Calculations on InB3P4 (space group P3m1) with rev-vdW-DF2 yield an atomic volume of 14.9 A^3/atom.

With DFT-PBEsol, we obtain for Pt3ZrO (space group Pm-3m) a lowest Γ-point phonon frequency excluding acoustic modes (imaginary reported as negative) of -84.22 cm⁻¹.

With DFT (r2SCAN), we obtain for InAlWO6 (space group No. 163) (-1.2% (11-20) biaxial strain) a calculated bandgap energy of 3.04 eV.

With DFT-PBEsol, we obtain for CsRbLi2Te2 (space group P4mm) a static dielectric constant of 8.7.

With N12, we obtain for KBaSb (space group P-62m) a lowest Γ-point phonon frequency excluding acoustic modes (imaginary reported as negative) of 43.95 cm⁻¹.

Calculations on La8P3NS3 (space group No. 166) ((10-10) in-plane biaxial strain of +2%, no out-of-plane cell relaxation) with DFT-PBEsol yield an average nearest-neighbor distance of 2.811 Å, a smallest first-neighbour distance of sulfur of 2.945 Å and a first-shell S bond distance (max.) of 2.999 Å.

Measurements on unstrained FeSi (cubic B20, P213) find a band gap of 0.07 eV (single crystal, infrared reflectivity). Calculations on ε-FeSi (-4.5% (110) biaxial strain) with hybrid DFT (HSE06) yield a calculated bandgap energy of 1.36 eV.

Calculations on RhNiAgIn3 (space group Amm2) with DFT (r2SCAN) yield an atomic volume of 17.1 A^3/atom.

With hybrid DFT (HSE06), we obtain for BeAl2SiN4 (space group No. 121) an elastic modulus C33 of 361.6 GPa, an elastic modulus C44 of 210.6 GPa, a VRH Poisson's ratio of 0.227, a polycrystalline longitudinal elastic wave velocity v_l of 11.36 km s⁻¹, an aggregate shear-wave velocity V_S of 6.753 km s⁻¹ and an elastic-constant Debye temperature T_D of 1057 K.

With hybrid DFT (HSE06), we obtain for Sc4GaC2Pb (space group No. 187) an E_f of -0.73 eV atom⁻¹.

Calculations on ScTiN2 (space group P4/mmm) (on the lattice of ScZrN2) with DFT-PBEsol yield a density of states within about 0.2 eV of the Fermi energy of 0.336 states/eV per atom and an average Fermi velocity of 5.727 10⁵ m/s.

With HSE06+D3(BJ), we obtain for PbH3BrClF (space group No. 62) (at p = 2 GPa) an electron effective mass m* of 0.90 m₀.

Calculations on Pt5Ni2Si2Ge2 (space group No. 156) with PET-OMat-S (machine-learned potential) yield a G_Hill of 19.83 GPa, an aggregate Young's modulus Y (VRH) of 57.18 GPa, an elastic modulus C11 of 240.4 GPa, an elastic modulus C12 of 148.4 GPa, an elastic modulus C13 of 140.8 GPa and an elastic modulus C33 of 171.0 GPa.

With MACE-MPA-0 (machine-learned potential), we obtain for CsYbS2 (space group P63/mmc) a G_Hill of 4.32 GPa, an aggregate Young's modulus Y (VRH) of 12.26 GPa, an elastic modulus C11 of 24.56 GPa, an elastic modulus C12 of 23.51 GPa, an elastic modulus C13 of 21.39 GPa and an elastic modulus C33 of 53.09 GPa.

With DFT (r2SCAN), we obtain for Mg3Al2SiO8 (space group Cm) (+0.5% biaxial strain in the (010) plane) a lattice parameter a of 16.71 Å, a cell length b of 3.003 Å, a unit cell dimension c of 5.573 Å, a density ρ of 3.376 g cm⁻³, an average nearest-neighbor distance of 1.842 Å and a smallest first-neighbour distance of magnesium of 1.884 Å.

Calculations on Hf3Pd4Si4 (space group Immm) with SevenNet-l3i5 (machine-learned potential) yield a bulk modulus B_0 of 175 GPa.